First-principles data

| Crystal | Symmetry | Case | Method | Remark | Calculated band gap [eV] | experiment |
|---|---|---|---|---|---|---|
| Mg2PbSiSb4 | I-4 | -0.8% biaxial strain in the (001) plane | HSE12 | - | 0.84 | - |
| ordered Zr1.5Ti0.5PSe2 | Pm | - | rev-vdW-DF2 | - | 0.00 | - |
| Hf8Rh2AgAu | I4/mmm | -3% biaxial strain in the (110) plane | HSE06 | - | 0.00 | - |
| ordered HgGe0.5Si0.5As2 | I-42m | - | HSE06 | - | 0.00 | - |
| L21 HfPd2Sn | - | - | r2SCAN+D3(BJ)+SOC | - | 0.00 | - |
| GeSn6C | P3m1 | - | HSE12s | - | 0.00 | - |
| Cs2KBr3 | P-3m1 | - | GW (G₀W₀@HSE06) | - | 7.11 | - |
| TiSnPtS6 | P3m1 | +5.4% shear strain between [1-100] and [11-20] | rVV10 | doubtful: the cells may differ in a second way, such as a distortion that only some of them made, so their differences needn't come from the stated change | 0.22 | - |
| ZrNiAl | P6_3/mmc | - | PBEsol+DMFT | - | 0.00 | - |
| HfMnPdRh | F-43m | - | r²SCAN | - | 0.00 | - |
| Sc2S3 | Immm | - | revPBE0 | - | 2.77 | Sc2S3 (Fddd): band gap 2.8 eV |
| ordered Mg0.25Zn0.75Te0.75Se0.25 | Amm2 | - | DD-r2SCANH+SOC | - | 1.74 | - |
| PtPdSi4 | P4/mmm | - | HISS | - | 0.00 | - |
| SrHfV2O8 | C2/m | uniaxially strained by +1.5% along [001] | r2SCAN0 | - | 5.63 | - |
| RbTaAs2 | I-42d | cell parameters taken from KTaAs2 | PBEsol | - | 0.45 | - |
| Sr2Ca2Bi2S | I4/mmm | uniaxially strained by -1.5% along [001] | MN12-SX | - | 1.48 | - |
| tetradymite Bi2Te2S | - | shear strain of +3.38% between the [1-100] and [0001] directions | M06-HF | - | 5.20 | unstrained Bi2Te2S (R-3m): band gap 0.22 eV (polycrystal, from the Seebeck coefficient against temperature) |
| BeO | P42/mnm | +1.5% uniaxial strain along [100] | r²SCAN | - | 8.02 | unstrained BeO (P63mc): band gap 10.59 eV (ground-state structure, not zinc-blende) |
| SiTe | Cmc21 | -2% biaxial strain in the (010) plane | evGW@r2SCAN | - | 1.17 | unstrained SiTe (amorphous): optical gap 1.24 eV (mobility edge to mobility edge transition, pump-probe reflectivity) |
| B19 NbPt | - | uniaxially strained by +0.8% along [001] | HSE06 | - | 0.00 | unstrained NbPt (phase not stated): band gap 0 eV (a metal, no gap) |
| anti-Ruddlesden-Popper Sr4Sb2O | I4/mmm | - | r²SCAN | - | 1.33 | - |
| Pd2Cu3In | P-62m | - | HSE06 | - | 0.00 | - |
| ordered IrAl0.5Ga0.5 | Fm-3m | - | HSEsol | - | 0.00 | - |
| ordered BaSe0.25Te0.75 | Pmmm | pressure: 4.5 GPa | HISS+SOC | - | 2.05 | - |